{"formula": "HfSnO4", "sg": "P-3m1", "xc": "PBE+D3(BJ)", "calculated bandgap [eV]": 2.33}
{"formula": "α-Ta", "xc": "PBEsol+SOC", "average DOS within approximately ±0.2 eV of the Fermi level [states/eV per atom]": 1.377, "average band velocity magnitude at EF [10⁵ m/s]": 5.917}
{"formula": "InBP2", "sg": "P-4m2", "case": "(001) plane strained biaxially by +1.5%", "xc": "PET-OMAD-S (machine-learned potential)", "strain energy per atom [meV/atom]": 3.593, "mean in-plane normal stress in the tension-positive convention [GPa]": 2.164}
{"formula": "ordered Zr0.125Hf0.875Si", "sg": "Pmmm", "case": "pressurized to 16 GPa", "xc": "r2SCAN meta-GGA", "lattice parameter a [Å]": 3.794, "cell length b [Å]": 7.568, "c lattice constant [Å]": 8.690, "density ρ [g/cc]": 10.42, "average nearest-neighbor distance ⟨dNN⟩ [Å]": 2.677, "shortest Zr–neighbor distance in the first coordination shell [Å]": 2.688}
{"formula": "CoAl7", "sg": "Cmmm", "xc": "EAM (force field)", "Hill shear modulus [GPa]": 36.33, "VRH-averaged elastic modulus E [GPa]": 95.61}
{"formula": "Cu2WS4", "case": "freestanding sheet, uniaxial ΔL/L0 = +4% along the in-plane direction orthogonal to a shortest lattice vector", "xc": "r2SCAN meta-GGA", "remark": "without LO-TO splitting", "highest Γ-point phonon frequency [cm^-1]": 458}
{"formula": "ordered ScIn0.5Ga0.5Se3", "sg": "R3", "case": "(0001) plane strained biaxially by -1%", "xc": "DFT (PBEsol)", "lattice parameter a [Å]": 6.651, "c lattice constant [Å]": 18.26, "density ρ [g/cc]": 5.330, "average nearest-neighbor distance ⟨dNN⟩ [Å]": 2.608, "shortest Se–neighbor distance in the first coordination shell [Å]": 2.576, "maximum distance from Se to its first-shell neighbors [Å]": 2.820}
{"formula": "α-cristobalite SiO2", "sg": "P41212", "case": "uniaxially strained by -1% along [001]", "experimental value": "unstrained SiO2 (P41212): volume = 14.27 Å³/atom (diffraction)", "xc": "SevenNet-l3i5 (machine-learned potential)", "volume [Å³/atom]": 15.2}
{"formula": "ordered Hg0.5Zn0.5Te", "sg": "R3m", "case": "shear strain of +4.5% between the [1-100] and [0001] directions", "xc": "MACE-MPA-0 (machine-learned potential)", "strain energy per atom [meV/atom]": 3.094, "shear stress [GPa]": 0.661}
{"formula": "TiAuCu2", "sg": "P4/mmm", "case": "(001) plane strained biaxially by -3%", "xc": "DFT (PBE)", "net spin moment [μB per atom]": 0.15}
{"formula": "HfWO5", "sg": "Pm", "case": "(001) plane strained biaxially by +1%", "xc": "DFT (PBEsol)", "lattice parameter a [Å]": 3.914, "cell length b [Å]": 3.833, "c lattice constant [Å]": 6.545, "density ρ [g/cc]": 7.590, "average nearest-neighbor distance ⟨dNN⟩ [Å]": 1.898, "shortest O–neighbor distance in the first coordination shell [Å]": 1.795}
{"formula": "IrCo", "sg": "R-3m", "case": "(11-20) plane strained biaxially by -0.8%", "xc": "DFT (PBE)", "average DOS within approximately ±0.4 eV of the Fermi level [states/eV per atom]": 1.254, "largest on-site spin moment [μB]": 1.464}